{"compound": "GaS (gallium monosulfide)", "space_group": "I4/mcm", "method": "WC", "calculated band-gap energy [eV]": 0.00, "experiment": "GaS (β): band gap 2.5 eV (indirect)"}
{"compound": "AlTaO4 (aluminum orthotantalate)", "space_group": "Cmc21", "system": "(001) biaxial strain, ε = +0.75%", "method": "r2SCAN meta-GGA", "strain energy [meV per atom]": 1.336, "avg. in-plane stress (+ = tension) [GPa]": 2.419}
{"compound": "AuInSe2", "space_group": "P-4m2", "method": "r2SCAN meta-GGA", "theoretical density [g/cm^3]": 7.057, "mean nearest-neighbour (NN) spacing [Å]": 2.610, "lattice parameter a [Å]": 4.263, "lattice parameter c [Å]": 6.083, "average of the 4 shortest interatomic distances from the Au site [Å]": 2.601}
{"compound": "InGa3Se4", "space_group": "Cm", "method": "rev-vdW-DF2", "electron effective mass m* [m_0]": 0.08}
{"compound": "Bi2 S3 Sb2 Se3", "space_group": "R3m", "method": "HSE03", "calculated lowest direct bandgap [eV]": 0.598}
{"compound": "As1 Ga4 P1 Sb2", "space_group": "R3m", "method": "r2SCAN meta-GGA", "remark": "doubtful: it includes the strain energy of another functional's geometry", "enthalpy of formation [eV per atom]": -0.29}
{"compound": "Cu3 Pt1 Sn4", "space_group": "P2/m", "system": "(010) biaxial strain, ε = +1%", "method": "r²SCAN+SOC", "N(E) within ~0.2 eV of EF [states/eV per atom]": 0.350}
{"compound": "alpha-trisilicon tetranitride", "space_group": "P31c", "system": "(0001) biaxial strain, ε = -2.4%", "method": "PBE0@PBE", "calculated band-gap energy [eV]": 7.29, "experiment": "unstrained Si3N4 (P31c): optical gap 5.6 eV (powder, diffuse reflectance edge)"}
{"compound": "Al1 Ga1 Mn2 Sn2", "space_group": "P4mm", "system": "FM", "method": "LAK", "remark": "doubtful: it includes the strain energy of another functional's geometry", "enthalpy of formation [eV per atom]": 0.06}
{"compound": "ordered VSe1.5Te0.5", "system": "2D slab, ε_biax = -2.4% in plane", "method": "DFT (PBEsol)", "remark": "doubtful", "electron work function [eV]": 4.89}
{"compound": "TiSi2 (titanium disilicide)", "space_group": "Fm-3m", "method": "AM05", "lowest zone-centre optic mode frequency (negative when imaginary) [cm^-1]": 191.2}
{"compound": "Hg1 P6 Sn3 Zn2", "space_group": "P-4m2", "system": "(110) biaxial strain, ε = +2%", "method": "PET-MAD-S 1.6 (machine-learned potential)", "strain energy [meV per atom]": 5.084, "avg. in-plane stress (+ = tension) [GPa]": 1.735}
{"compound": "Pb2ScNbO6", "space_group": "Pmm2", "method": "r²SCAN+rVV10", "remark": "doubtful", "directionally averaged hole effective mass (harmonic mean) [m_0]": 0.577}
{"compound": "Al1 As3 Ga4 P2", "space_group": "R3m", "method": "DFT-LDA", "lattice parameter a [Å]": 3.914, "lattice parameter c [Å]": 47.89, "theoretical density [g/cm^3]": 4.646, "mean nearest-neighbour (NN) spacing [Å]": 2.383, "shortest Ga–X distance (X in the first shell) [Å]": 2.345, "longest Ga bond length in the first coordination shell [Å]": 2.429}
{"compound": "ordered PtSi0.25Ge0.75", "space_group": "Pm", "system": "(001) biaxial strain, ε = -2.4%", "method": "DFT (PBE)", "longest Si bond length in the first coordination shell [Å]": 2.578, "strain along the (001) plane normal [%]": 4.136}
{"compound": "As1 In3 P1 Sb1", "space_group": "Cm", "system": "under uniaxial strain of +1.5% in the [100] direction", "method": "DFT (PBEsol)", "strain energy [meV per atom]": 1.470, "σ_uniaxial (tensile > 0) [GPa]": 1.245}
{"compound": "ordered SnS0.5Se0.5", "space_group": "R-3m", "method": "vdW-DF-cx", "bulk modulus [GPa]": 54}
{"compound": "Br4 Fe1 Mn1", "system": "2D slab, +2% in-plane uniaxial strain perpendicular to the shortest lattice vector", "method": "DFT-LDA", "magnetization M [μB per atom]": 1.50}
{"compound": "C1 Mo1 N3 Ta1 W2", "space_group": "P3m1", "method": "HSE03", "calculated band-gap energy [eV]": 0.00}
{"compound": "Se4 Sn1 Zr1", "system": "2D slab", "method": "DFT (PBE)", "electron work function [eV]": 5.82}
{"compound": "Nb2 S5", "space_group": "Pbam", "method": "DFT (PBE)", "electron effective mass m* [m_0]": 0.36}
{"compound": "Hf2 O8 Ti1 Zr1", "space_group": "Amm2", "method": "DFT (PBEsol)", "remark": "doubtful", "directionally averaged hole effective mass (harmonic mean) [m_0]": 1.678}
{"compound": "Heusler AlTaRu2", "method": "SCAN", "remark": "doubtful: the gap is so narrow that the bands may be crossed or inverted", "calculated band-gap energy [eV]": 0.14}
{"compound": "Co2 O4 Pb1 Pd1", "space_group": "P2/m", "system": "under uniaxial strain of +1.5% in the [010] direction", "method": "PET-OMat-S (machine-learned potential)", "strain energy [meV per atom]": 1.793, "σ_uniaxial (tensile > 0) [GPa]": 3.320}